Simulation summary

- orthorhombic TaMoAs2 [#44]: DFT-LDA electronic DOS in a window of about ±0.2 eV centered on the Fermi energy 0.359 states/eV per atom, Fermi-surface average of vF 4.753 10⁵ m/s
- cubic Ba2AsTaO6 [#225]: GGA-PBEsol atomic volume 14.0 Å3/atom
- Cu2Sb-type MnAlGe [#129], +2% equibiaxial strain in (110), other strain components zero: rev-vdW-DF2 electronic DOS in a window of about ±0.2 eV centered on the Fermi energy 0.602 states/eV per atom, spin polarization ratio near the Fermi energy -18.56 %, maximum local spin moment 2.004 μ_B, energy difference ΔE with respect to the unstrained lattice 10.37 meV per atom, mean in-plane stress σ∥ (positive = tensile) 5.280 GPa; vs experiment: unstrained MnAlGe (Cu2Sb type, P4/nmm): ordered moment 1.7 μB (for Mn, M(I) site)
- triclinic Ag3SbS2TeSe [#1]: r²SCAN atomic volume 26.8 Å3/atom
- tetragonal AlBN2 [#115], -3% [100] uniaxial strain: PET-OMat-S (machine-learned potential) energy difference ΔE with respect to the unstrained lattice 13.16 meV per atom, axial stress under uniaxial loading (tensile positive) -17.34 GPa
- rhombohedral Pb2O3 [#148]: GGA-PBEsol static k value 19.0; vs experiment: Pb2O3 (P21/c): static permittivity 15 (powder, 300 K, dielectric measurement)
- rhombohedral KHS [#160]: HSE ρ_calc 1.680 g/cm3, ⟨dNN⟩ 1.861 angstrom, lattice parameter a 4.985 angstrom, cell length c 9.940 angstrom, mean K-site bond distance (CN = 3) 2.901 angstrom; vs experiment: KHS (B22, R-3m): density 1.71 g/cm³
- orthorhombic perovskite LaGaO3, shear strain of +4.5% between the [001] and [010] directions: r2SCAN+D4 energy difference ΔE with respect to the unstrained lattice 7.876 meV per atom, τ_shear 4.766 GPa
- tetragonal Hf2Mn [#139]: GGA-PBEsol calculated bandgap energy 0.00 eV
- CsVP2 [Fd-3m]: GGA-PBEsol (remark: without LO-TO splitting) highest phonon wavenumber at q = 0 (without LO–TO splitting) 519 cm⁻¹
- orthorhombic InGa2AlSb4 [#38], under biaxial strain of -1% in the (100) plane: MACE-MPA-0 (machine-learned potential) energy difference ΔE with respect to the unstrained lattice 1.875 meV per atom, mean in-plane stress σ∥ (positive = tensile) -0.965 GPa
- hexagonal KRbS [#194]: AM05 conduction-band effective mass 0.29 m_0
- L12 PtNi3, under biaxial strain of +0.5% in the (001) plane: GGA-PBEsol electronic DOS in a window of about ±0.2 eV centered on the Fermi energy 1.610 states/eV per atom, Fermi-surface average of vF 2.577 10⁵ m/s, spin polarization ratio near the Fermi energy -62.90 %, maximum local spin moment 0.719 μ_B, energy difference ΔE with respect to the unstrained lattice 0.542 meV per atom, mean in-plane stress σ∥ (positive = tensile) 1.448 GPa
- orthorhombic RuWO5 [#38]: HSE calculated bandgap energy 0.00 eV
- trigonal VPtTe4 [#164]: BEEF-vdW (remark: without LO-TO splitting) highest phonon wavenumber at q = 0 (without LO–TO splitting) 210 cm⁻¹
- orthorhombic TaVWSi6 [#42]: GGA-PBEsol (remark: without LO-TO splitting) highest phonon wavenumber at q = 0 (without LO–TO splitting) 417 cm⁻¹
- rock salt LaO, under biaxial strain of +1.5% in the (001) plane: r²SCAN atomic volume 17.4 Å3/atom
- tetragonal ScPd2Cu [#123]: BEEF-vdW atomic volume 15.7 Å3/atom
- TiMnCoGe [F-43m]: PET-OMat-S (machine-learned potential) isotropic aggregate VP 6.662 km/s, shear sound speed (polycrystalline) 3.823 km/s, Debye characteristic temperature from elastic data 547.9 K
- tetragonal LiZnPO4 [#82], +1% [100] uniaxial strain: DD-r2SCANH calculated smallest direct gap 9.597 eV
- monoclinic Lu2C3N6 [#12]: r²SCAN conduction-band effective mass 0.76 m_0
- MoSnO4 [P213]: DD-RSH-CAM calculated smallest direct gap 4.835 eV
- SnGe3Si6 [I-4m2]: GGA-PBEsol lowest zone-centre optic mode frequency (negative when imaginary) 62.25 cm⁻¹
- tetragonal CsAgBr2 [#129]: r²SCAN calculated bandgap energy 2.39 eV